DFT results

| crystal | space group | functional | remark | result | observed |
|---|---|---|---|---|---|
| K<sub>2</sub>Te(111)/Ba<sub>3</sub>As<sub>2</sub>O<sub>8</sub>(0001) stack | - | r2SCAN+rVV10 | - | work of separation 0.734 J/m²; shortest distance across 2.81 Å; interface dipole 1.01 eV | - |
| Fm-3m KF(100) on Pna21 ZnGeN2(010) | - | r2SCAN+rVV10 | - | work of separation 0.869 J/m²; shortest distance across 1.97 Å; interface dipole -3.62 eV | - |
| In0.75Al0.25As/In0.1875Al0.8125As0.5Sb0.5 on In0.625Al0.375As(001) | - | HSE06 + spin-orbit coupling | - | electron barrier from the first layer into the second 0.859 eV; hole barrier from the first layer into the second -0.166 eV; calculated first layer's gap 0.866 eV; calculated second layer's gap 1.56 eV | - |
| P-6m2 MoC(10-10) on Ia-3 In2O3(110) | - | r2SCAN+rVV10 | this method failed a lab check: work of separation | work of separation 1.94 J/m² | - |
| LiI(100) with a TmTl(100) overlayer | - | r2SCAN+rVV10 with HSE06 band edges | this method failed a lab check: a barrier's change between two metals on one substrate; 4f levels left out | electron barrier 0.881 eV; hole barrier 4.08 eV | - |
| Cu2ZnSnS4 | I-4 | r²SCAN | - | bulk modulus 77 GPa | bulk modulus = 74 GPa (ordered kesterite, 300 K, high-pressure powder XRD) |
| Mg0.125Zn0.875O/ZnO on Cd0.25Zn0.75O(0001) | - | HSE06 + spin-orbit coupling | this method failed a lab check: barrier for holes | hole barrier from the first layer into the second -0.0972 eV | - |
| Cd<sub>5</sub>OS<sub>4</sub> | No. 115 | HSE | - | calculated least direct gap 1.16 eV; calculated band gap with spin-orbit coupling 1.14 eV | - |
| Pt(111)/BaMg<sub>2</sub>Sb<sub>2</sub>(0001) stack | - | r2SCAN+rVV10 | this method failed a lab check: work of separation | work of separation 2.28 J/m² | - |
| ZrNbGa<sub>2</sub>Al<sub>4</sub> | No. 99 | r2SCAN+rVV10 | - | work of adhesion to Al(001) by r2SCAN+rVV10 3.69 J/m² | - |
| Si0.125Ge0.875/Si0.03125Ge0.96875 on Si0.375Ge0.625(001) | - | HSE06 + spin-orbit coupling | - | electron barrier from the first layer into the second -0.00870 eV; hole barrier from the first layer into the second -0.0968 eV; calculated first layer's gap 0.834 eV; calculated second layer's gap 0.729 eV | - |
| LiF(100)/Ba<sub>2</sub>PdF<sub>6</sub>(100) stack | - | r2SCAN+rVV10 | - | work of separation 0.402 J/m²; shortest distance across 1.87 Å; interface dipole 0.0759 eV | - |
| Fm-3m CeO2(110) on Pnma La2TiO5(001) | - | r2SCAN+rVV10 with HSE06 band edges | - | valence offset (film less substrate) 0.241 eV; conduction offset (film less substrate) -1.38 eV | - |
| V<sub>2</sub>AlC(0001)/MgO(100) stack | - | r2SCAN+rVV10 | this method failed a lab check: work of separation | work of separation 0.929 J/m² | - |
| K<sub>2</sub>La<sub>2</sub>ZrO<sub>6</sub> | No. 63 | r²SCAN | - | density 4.34 g/cm³; energy above competing phases 82 meV/atom; cohesive energy 6.01 eV/atom | - |
| Ge(111) on top of Si(111) | - | r2SCAN+rVV10 with HSE06 band edges | - | valence offset (film less substrate) 0.861 eV; conduction offset (film less substrate) 0.416 eV | the interface of Si with Ge: valence band offset = 0.228 eV (in size, 298 K, n-Ge on p-Si heterojunction, capacitance-voltage), conduction band offset = 0.12 eV (Si's edge is the higher, 298 K, n-n heterojunction, Ge grown on cleaved Si, capacitance-voltage) |
| Hf<sub>2</sub>AlN | No. 166 | r²SCAN | - | mass that the first step takes up as Mg 45.8 % | - |
| olivine-type Cd2GeO4 | Pnma | r²SCAN | - | bulk modulus 116 GPa | - |
| amorphous HfSiO<sub>4</sub>/Ni interface | - | r²SCAN | a learned potential made the glass; this method failed a lab check: effective work function on HfO₂ | effective work function 4.46 eV | - |
| Zn<sub>5</sub>O<sub>4</sub> | No. 115 | r²SCAN | - | volume 13.1 Å³/atom | - |
| Fm-3m CdO(100) on P41212 TeO2(101) | - | r2SCAN+rVV10 | - | work of separation 0.720 J/m²; shortest distance across 2.10 Å; interface dipole -0.695 eV | - |
| AlN/InAlN (In fraction 0.125) heterostructure grown on In<sub>0.125</sub>Al<sub>0.875</sub>N(10−10) | - | HSE06 + spin-orbit coupling | this method failed a lab check: barrier for holes | hole barrier from the first layer into the second -0.327 eV | - |
| Hf<sub>3</sub>TaO | No. 221 | r²SCAN | - | mass that the first step takes up as Mg 1.7 % | - |
| Nb(110)/CaF<sub>2</sub>(111) stack | - | r2SCAN+rVV10 | - | shortest distance across 2.29 Å; interface dipole 1.75 eV | - |